With r2SCAN, we obtain for Heusler Ni₂TiSn a volume of 13.9 Å³/atom. Experiment gives Ni2TiSn (Fm-3m) a volume of 14.11 Å³/atom (diffraction).
Calculations on Cs2Mo3O9(TeO3) [P63] with r2SCAN yield a static dielectric constant of 13.2.